DFT results

At the LDA level, orthorhombic ordered KTa₀.₅Nb₀.₅O₃ (space group Pmm2, orthorhombic) shows a calculated energy band gap of 1.7 eV. When KTa0.5Nb0.5O3 (alloy) is measured, the band gap is 3.6 eV.

At the HSE06@PBE level, antifluorite Rb2S (space group Fm-3m) (at 6 GPa) shows a calculated energy band gap of 3.4 eV.

At the RPBE level, an isolated sheet of ScSbSeTe₂ (uniaxially strained by +1% along a shortest lattice vector) (remark: doubtful: the k-points may have missed a band edge, or a crossing of bands) shows a calculated energy band gap of 0.9 eV.

According to TPSS, orthorhombic Zr₄CN₃ (space group Cmmm, orthorhombic) (under biaxial strain of +1.5% in the (001) plane) has a calculated energy band gap of 0.0 eV.

At the HSE06@PBE level, rhombohedral Sn₂LaTaO₆ (space group R3̄, rhombohedral) shows a calculated energy band gap of 3.7 eV.

According to PBE, KLaZr2O6 (space group I-42m) (at 1.5 GPa) has a calculated energy band gap of 3.6 eV.

At the GW (G0W0@PBEsol) level, MgO (space group Fm-3m) shows a calculated energy band gap of 7.4 eV. When MgO (Fm-3m) is measured, the band gap is 7.5 eV (rocksalt, approximate value).

At the PW91 level, NaMg (space group Pmmn) shows a calculated energy band gap of 0.0 eV.

At the rev-vdW-DF2 level, monoclinic ordered GeS₀.₅Se₀.₂₅Te₀.₂₅ (space group Pm, monoclinic) (under biaxial strain of +2% in the (001) plane) shows a calculated energy band gap of 0.4 eV.

According to GW (G0W0@PBEsol), cubic tungsten(VI) oxide has a calculated energy band gap of 1.0 eV. Experimentally, WO3 (phase not stated) has a band gap of 2.7 eV (indirect, approximate).

According to PBE+D3(BJ), rhombohedral ordered In₀.₅Ga₀.₅Se₀.₅Te₀.₅ (space group R3m, rhombohedral) (under biaxial strain of -3% in the (0001) plane) has a calculated energy band gap of 0.8 eV.

At the PBE+D3(BJ) level, orthorhombic AuTe₂I (space group Pmma, orthorhombic) (under biaxial strain of +3% in the (010) plane) shows a calculated energy band gap of 0.0 eV.

At the PBEsol level, LuCo2GeSi (space group I4mm) shows a calculated energy band gap of 0.0 eV.

According to PBEsol, monoclinic KSc₂CuO₄ (space group C2/m, monoclinic) has a calculated energy band gap of 2.6 eV.

At the LAK level, Co2Si (space group P63/mmc) shows a calculated energy band gap of 0.0 eV. In the lab, Co2Si (Pnma) shows a band gap of 0 eV (metallic, no gap).

At the HSE06@PBE level, orthorhombic SnSi₂O₆ (space group C222, orthorhombic) shows a calculated energy band gap of 5.0 eV.

According to PBEsol, rhombohedral Li₂SbNbO₆ (space group R3̄, rhombohedral) has a calculated energy band gap of 2.8 eV.

At the r2SCAN level, LiNbO3-type lithium tantalate (under biaxial strain of +1.2% in the (112̄0) plane) shows a calculated energy band gap of 4.2 eV. In experiments on unstrained LiTaO3 (R3c), the band gap is 4.8 eV.

At the PBE level, orthorhombic Ta₂NbAsO₁₀ (space group Amm2, orthorhombic) (under biaxial strain of +1.5% in the (001) plane) shows a calculated energy band gap of 2.9 eV.

According to HSE06@PBE, trigonal ordered Mg₀.₅Zn₀.₅Se (space group P3m1, trigonal) has a calculated energy band gap of 2.8 eV.

At the GW (G0W0@PBE) level, fluorite-type mercury(II) fluoride shows a calculated energy band gap of 2.4 eV.

According to PBE, monoclinic MnFeCoNi (space group P2/m, monoclinic) (under biaxial strain of -1.5% in the (001) plane) has a calculated energy band gap of 0.0 eV.

According to HSE06, monoclinic MgSc₂GeO₆ (space group P2₁/c, monoclinic) (external pressure of 10 GPa) has a calculated energy band gap of 6.5 eV.

According to HSE06@PBE, monoclinic LaLuO₃ (lanthanum lutetium oxide) (space group P2₁/m, monoclinic) has a calculated energy band gap of 5.9 eV. In experiments on LaLuO3 (Pnma), the optical gap is 5.6 eV (at an unstated temperature, on a single crystal).

At the HSE06+D3(BJ) level, an isolated sheet of ScInSe₂Te shows a calculated energy band gap of 0.8 eV.

According to WC, NaCl (table salt) has a calculated energy band gap of 5.1 eV. Experiment gives it a band gap of 9.0 eV (approximate, optical absorption).

According to PBE+D3(BJ), orthorhombic ordered W₀.₅Mo₀.₅Se₂ (space group Pmma, orthorhombic) has a calculated energy band gap of 0.8 eV. In the lab, W0.5Mo0.5Se2 (monolayer, P63/mmc) shows an optical gap of 1.57 eV (monolayer, 300 K, photoluminescence).

At the r2SCAN level, tetragonal RbFeF₄ (rubidium tetrafluoroferrate(III)) (space group P4/mmm, tetragonal) (under biaxial strain of +1% in the (001) plane) shows a calculated energy band gap of 2.4 eV.

At the mBJ level, pyrochlore-type lanthanum zirconate (+4.5% axial strain in the [001] direction) shows a calculated energy band gap of 4.4 eV.

At the HSE06+D3(BJ)-ATM level, monoclinic ordered Y₃In₀.₅Al₀.₅N₄ (space group C2/m, monoclinic) (+1.5% axial strain in the [100] direction) shows a calculated energy band gap of 1.7 eV.

According to HSEsol, an isolated sheet of TiSeTe has a calculated energy band gap of 0.0 eV.

At the PBE0 level, orthorhombic ordered Hf₀.₂₅Zr₀.₅Ti₀.₂₅O₂ (space group C222, orthorhombic) (C222 atomic arrangement with 100% mixed pairs) shows a calculated energy band gap of 5.3 eV.